First-principles data

Crystal  Space group  experimental value  Method  Remark  Result
tetragonal Ba2YCu3O6  P4/mmm  -  r2SCAN shifted to the HSE06 gap  -  real part of the refractive index at 589 nm with the electric field perpendicular to c 2.44; refractive index nc at 589 nm 2.01
Ba6PtAu2P  R3  -  r2SCAN  -  ρλ figure of merit along the worst transport axis 58.1 ×10⁻¹⁶ Ω m²
palladium silver antimonide (Pd9Ag2Sb)  P4/mmm  -  r2SCAN  -  mean atoms-in-molecules (AIM) basin volume for Pd 15.7 Å³; mean atoms-in-molecules (AIM) basin volume for Ag 15.1 Å³; mean atoms-in-molecules (AIM) basin volume for Sb 16.4 Å³
cobalt tantalum sulfide (CoTa3S6)  P6_322  -  r2SCAN  -  DOS at EF with SOC 0.31 per eV per atom; cohesive energy including spin-orbit coupling 5.63 eV/atom
barium gold scandium selenide (BaAuScSe3)  P2_1/m  -  r2SCAN+rVV10 shifted to the HSE06 gap  -  calculated absorption onset energy minus bandgap 0.03 eV; optical absorption edge at 10 μm⁻¹ (direct transitions only) 2.59 eV; absorption coefficient at 589 nm from direct transitions 4.8 per μm; ideal PCE at 0.5 μm absorber thickness (direct transitions only) 23.9 %
intermetallic Pd2AuAl2  Cmc2_1  -  r2SCAN  -  color coordinate L* 76; color coordinate a* 5; yellowness (b*) 5; chroma (C*ab) 7
intermetallic MgPd2In2  P-3m1  -  r2SCAN  -  V/N 19.3 Å3/atom
CrGe2F6  C2/c  -  r2SCAN+U+rVV10  elastically unstable  mass density 3.50 g/cm³
intermetallic ScTaRu2  Pmma  -  r2SCAN  -  unscreened free-electron (Drude) plasma energy 3.93 eV; minimum unscreened plasma energy over polarizations 3.44 eV; energy of the lowest-lying plasmon 12.48 eV; solar absorptance αs (opaque) 46 %; VLT (10 nm film) 17 %; hyperbolic spectral bandwidth Δ(ħω) 0.00 eV
intermetallic Y6AgZn5  Cmmm  -  r2SCAN  -  absorptive part of the interband relative permittivity at 0.5 eV 34; absorptive part of the interband relative permittivity at 0.75 eV 17; absorptive part of the interband relative permittivity at 1 eV 16; absorptive part of the interband relative permittivity at 1.25 eV 18; absorptive part of the interband relative permittivity at 1.5 eV 18; absorptive part of the interband relative permittivity at 2 eV 15
CsAsF6 (cesium hexafluoroarsenate)  R-3  -  r2SCAN  -  mean Bader charge on cesium atoms 0.97 e; mean Bader charge on arsenic atoms 3.27 e; mean Bader charge on fluorine atoms -0.71 e
potassium sodium zinc fluoride (KNa2Zn2F7)  I4/mmm  -  r2SCAN shifted to the HSE06 gap  -  optical absorption edge at 1 μm⁻¹ (direct transitions only) 7.49 eV; calculated absorption onset energy minus bandgap 1.05 eV; optical absorption edge at 10 μm⁻¹ (direct transitions only) 8.34 eV; absorption coefficient at 589 nm from direct transitions 0.00 per μm; ideal PCE at 0.5 μm absorber thickness (direct transitions only) 0.0 %
cesium cadmium tin fluoride (Cs2CdSnF6)  P4/mmm  -  r2SCAN shifted to the HSE06 gap  -  static index of refraction (electronic only) 1.73; high-frequency dielectric constant ε∞ 2.98; n at 589 nm 1.78; Δn (long-wavelength limit) 0.014; Δn at 589 nm 0.025; optical absorption edge at 1 μm⁻¹ (direct transitions only) 3.30 eV
CaMg2BiN  P4/mmm  -  r2SCAN  -  spectral reflectance R(λ) at 450 nm 40 %; spectral reflectance R(λ) at 550 nm 36 %; spectral reflectance R(λ) at 633 nm 34 %; spectral reflectance R(λ) at 650 nm 34 %
C8H14N4S  P-1  -  r2SCAN+rVV10  -  effective mass mn* for electrons 13° away from [011] 7.1 m₀; effective mass mn* for electrons 17° away from [1−11] 24 m₀; effective mass mn* for electrons 6° away from [110] 42 m₀
PuNi3-type YIr3  -  -  r2SCAN  -  hyperbolic spectral bandwidth Δ(ħω) 0.00 eV; mean imaginary part of the interband dielectric function from 800 to 2500 nm 60
cesium cerium mercury bromide (CsCeHgBr6)  P312  -  r2SCAN+rVV10  -  abs(m_spin) on Ce (SOC) 1.00 Bohr magnetons; net spin magnetic moment including spin–orbit interaction 0.99 μB per formula unit
barium calcium tungsten nitride (BaCa2WN4)  Pmn2_1  -  r2SCAN  -  energy separation between the two highest valence bands 0.00 eV
Pb2ZrTiO6 (PZT 50/50)  Cm  PbZr0.5Ti0.5O3 (alloy, P4mm): refractive index = 2.54 (film, ellipsometry at 633 nm); PbZr0.5Ti0.5O3 (perovskite, P4mm): electronic permittivity = 5.64 (film, spectroscopic ellipsometry)  r2SCAN shifted to the HSE06 gap  -  static index of refraction (electronic only) 2.35; high-frequency dielectric constant ε∞ 5.52; n at 589 nm 2.44; Δn (long-wavelength limit) 0.097; Δn at 589 nm 0.115; V-number 21
potassium bismuth selenide (K3BiSe3)  P2_13  -  r2SCAN+rVV10 shifted to the HSE06 gap  -  optical absorption edge at 10 μm⁻¹ (direct transitions only) 2.97 eV; absorption coefficient at 589 nm from direct transitions 0.00 per μm; ideal PCE at 0.5 μm absorber thickness (direct transitions only) 6.0 %
CaMgCu  Cmcm  -  r2SCAN  -  volume-specific absorption cross-section σ_abs/V of a small sphere in H₂O (400–700 nm) 30 μm²/μm³; volume-specific absorption cross-section σ_abs/V of a small sphere in H₂O (700–1350 nm) 3.7 μm²/μm³
ordered Hf0.5Zr0.5Pd  Pmc2_1  -  r2SCAN  -  absorptive part of the interband relative permittivity at 3 eV 9.3; absorptive part of the interband relative permittivity at 5 eV 9.9
rubidium lithium indium bromide (RbLi2InBr6)  R-3  -  r2SCAN+rVV10 shifted to the HSE06 gap  -  optical absorption edge at 1 μm⁻¹ (direct transitions only) 4.19 eV; calculated absorption onset energy minus bandgap 0.05 eV; optical absorption edge at 10 μm⁻¹ (direct transitions only) 4.41 eV; absorption coefficient at 589 nm from direct transitions 0.00 per μm; ideal PCE at 0.5 μm absorber thickness (direct transitions only) 0.0 %
KCuTeS3  Cmcm  -  HSE06  -  calculated Eg 0.39 eV
KBH4  R-3m  -  r2SCAN  -  electron occupation of the 3p subshell per potassium atom 6.0; potassium 3p band centre (filled states only, valence band top at zero) -10.79 eV; electron occupation of the 2p subshell per boron atom 2.9; boron 2p band centre (filled states only, valence band top at zero) -0.56 eV; electron occupation of the 1s subshell per hydrogen atom 1.0; hydrogen 1s band centre (filled states only, valence band top at zero) -1.74 eV
Hf2Mn2Ga  P4/mbm  -  r2SCAN  -  local magnetic moment on Hf -0.25 Bohr magnetons; local magnetic moment on Mn 3.05 Bohr magnetons
cesium lithium scandium iodide (Cs2LiScI6)  P-3m1  -  r2SCAN+rVV10  -  shear modulus 5.4 GPa; modulus of elasticity in tension 14.3 GPa; Poisson's ratio (μ) 0.33; mass density 4.52 g/cm³; hydrostatic bulk modulus 14.3 GPa; universal elastic anisotropy index 6.8
intermetallic Ba5Au4  P2_1/c  -  r2SCAN  -  V/N 36.1 Å3/atom
intermetallic Sr3Cu4Ag2  C2/m  -  r2SCAN  -  absorptive part of the interband relative permittivity at 3 eV 6.5; absorptive part of the interband relative permittivity at 5 eV 2.4
intermetallic Ba3Al11  Immm  -  r2SCAN  -  unscreened free-electron (Drude) plasma energy 3.77 eV; minimum unscreened plasma energy over polarizations 3.23 eV; energy of the lowest-lying plasmon 11.93 eV; localized surface plasmon resonance quality factor −ε1/ε2 at 633 nm 0.19; solar absorptance αs (opaque) 35 %; VLT (10 nm film) 16 %
intermetallic Cu2NiSn  P4/mmm  -  r2SCAN  -  Cu 3d PDOS at EF (states/eV/Cu atom) 0.11; Ni 3d PDOS at EF (states/eV/Ni atom) 0.61; Sn 5s PDOS at EF (states/eV/Sn atom) 0.055; Sn 5p PDOS at EF (states/eV/Sn atom) 0.47
KTaCl6 (potassium hexachlorotantalate(V))  C2/c  -  r2SCAN with spin–orbit coupling  -  hole-band spin splitting 0.00 meV; linear-in-k valence-band spin-splitting parameter 0.00 eV Å; conduction-band spin splitting 0.00 meV; spin-splitting coefficient α for conduction electrons 0.00 eV Å